Calculations on CuIrO$_{4}$ (Cmmm, #65) with HISS (remark: doubtful) yield a mean atomic volume of 9.9 Å³ per atom.
With DFT-r2SCAN, we obtain for Mn$_{2}$C (P6$_{3}$/mmc, #194) an electronic density of states near the Fermi level (within about 0.2 eV) of 0.480 states/eV per atom, an arithmetic mean of the Voigt and Reuss shear moduli of 232.9 GPa, a Young's modulus (Voigt–Reuss–Hill average) of 568.7 GPa, an elastic stiffness constant C$_{11}$ of 622.0 GPa, an elastic stiffness constant C$_{12}$ of 179.5 GPa and an elastic stiffness constant C$_{13}$ of 168.6 GPa.
Calculations on Mg2Ti2Ir2InAl (P-4m2) with LAK yield a hole effective mass m$_{h}$* harmonically averaged over directions of 0.652 mₑ and a median energy of optical transitions of 2.845 eV.
Measurements on CClN (Pmmn) at ambient pressure find a volume of 21.63 Å³/atom (diffraction). With rVV10, we obtain for CClN (I4mm) (at 4 GPa) a mean atomic volume of 17.7 Å³ per atom.
Calculations on NiIrFeV (Pmmm, #47) with DFT-PBEsol (remark: doubtful) yield a d$_{max}$ from V to its first coordination shell of 2.579 Å.
Calculations on CuNi3S4 (P-43m) with PBEsol+SOC yield an electronic density of states near the Fermi level (within about 0.2 eV) of 0.932 states/eV per atom.
Calculations on Na$_{2}$SiS$_{3}$ (Cmc2$_{1}$, #36) with PET-MAD-S 1.6 (machine-learned potential) yield a wavenumber of the lowest-lying optical phonon at the Brillouin zone centre (negative if imaginary) of 72.25 cm-1.
Calculations on defect chalcopyrite Ga$_{2}$MnSe$_{4}$ (spins parallel) with DFT-r2SCAN yield a net magnetization of 0.71 μB/atom.